Computed values

TM gives Heusler FeCo2Ge a net spin moment of 1.5 μ_B/atom. As measured, it has a saturation moment per atom of 1.525 μB (polycrystal, magnetometry). r2SCAN predicts that In4AlBP2Bi4 (space group #21) (2 + 2 superlattice) has a DOS within ~0.4 eV of E_F of 0.088 states/eV per atom. PBEsol predicts that CoPdB2 (space group #14) (2 + 2 superlattice) has a formation energy of -0.2 eV per atom. r2SCAN+D4 gives a freestanding sheet of Sb2SSe2 (two layers, turned 180°, Se over Se) a bilayer E_bind per unit area of 0.148 J/m². SCAN+rVV10 predicts that ε-TaN (space group #189) (remark: doubtful: it includes the strain energy of another functional's geometry) has a formation energy of -1.4 eV per atom. Experimentally, TaN (phase not stated) has a formation enthalpy of -250.8 kJ/mol (298.15 K). HSE06 predicts that LaAlY2Ag4 (space group #123) (1 + 1 superlattice) (remark: doubtful: it includes the strain energy of another functional's geometry) has a formation energy of -0.2 eV per atom. LDA gives HfMn2P2 (space group I4/mmm) (remark: doubtful: it includes the strain energy of another functional's geometry) a formation energy of -0.9 eV per atom. r2SCAN predicts that Zn2InGaP2O2 (space group Pm) (2 + 2 superlattice) has a formation energy of -0.9 eV per atom. vdW-DF-C09 predicts that ordered Hf0.5Zr0.5SiSe4 (space group #82) (remark: doubtful: it includes the strain energy of another functional's geometry) has a formation energy of -0.7 eV per atom. OFR2 gives UCo4Sn (space group F-43m) a DOS within ~0.4 eV of E_F of 1.302 states/eV per atom. HSE06 predicts that NbAlCo4 (space group #216) (1 + 1 superlattice) (remark: doubtful: it includes the strain energy of another functional's geometry) has a formation energy of 0.3 eV per atom. LDA gives LaNiSnGe (space group #63) a DOS within ~0.4 eV of E_F of 0.449 states/eV per atom.